Computed values

According to PBE0@PBE, rutile germanium dioxide (-3.6% uniaxial strain along [001]) has a calculated band gap of 4.61 eV. Experimentally, unstrained GeO2 (rutile, P42/mnm) has a band gap of 4.68 eV (10 K, optical absorption).
According to PBE0@PBE, ZrHfCaBaO₆ [Pmmm, #47] (at 3 GPa) has a calculated band gap of 6.00 eV.